Simulation summary

tetragonal ZrTaSi (#139)
functional: TPSS
remark: doubtful: it includes the strain energy of another functional's geometry
total energy with respect to the P4/nmm structure: -5.73 meV/atom

orthorhombic LuAt3 (#63)
functional: HSE06+D3(BJ)
calculated band gap E_g: 2.7 eV

CdI2-type HfS2
functional: r²SCAN+D3(BJ)
remark: without LO-TO splitting
highest-frequency Γ mode without LO–TO splitting: 336 cm-1
lab value: highest zone-centre phonon 336 cm⁻¹ (single crystal, Raman scattering)

Ti4Fe (I4/m), +1.6% biaxial strain in the (001) plane
functional: HSE06 hybrid DFT
remark: without LO-TO splitting
highest-frequency Γ mode without LO–TO splitting: 295 cm-1

TlPF6 (R-3m), +0.8% biaxial strain in the (0001) plane
functional: r2SCAN meta-GGA
unit-cell parameter c: 7.377 Å
theoretical density: 4.866 g/cm3
avg. NN distance r_NN: 1.794 Å
lattice strain Δd/d_0 of the (0001) planes: -0.375 %
lab value: unstrained TlPF6 (cubic, Fm-3m): density 4.6 g/cm³

tetragonal CaZrSb (#129)
functional: PET-OMAD-S (machine-learned potential)
softest optical mode frequency at q = 0 (negative if unstable): 88.12 cm-1

tetragonal ScAl5N6 (#115), under biaxial strain of +0.8% in the (110) plane
functional: r2SCAN meta-GGA
lattice parameter a: 3.141 Å
unit-cell parameter c: 13.52 Å
theoretical density: 3.286 g/cm3
avg. NN distance r_NN: 1.920 Å
minimum first-shell coordination distance d_min of Al: 1.905 Å
distance from aluminum to the furthest atom in its first coordination sphere: 1.909 Å

GaSn2 (C2/m)
functional: MS-PBEl
mean density of states in a window of roughly ±0.2 eV centred on E_F: 0.473 states/eV per atom
mean carrier speed at the Fermi energy: 11.50 10⁵ m/s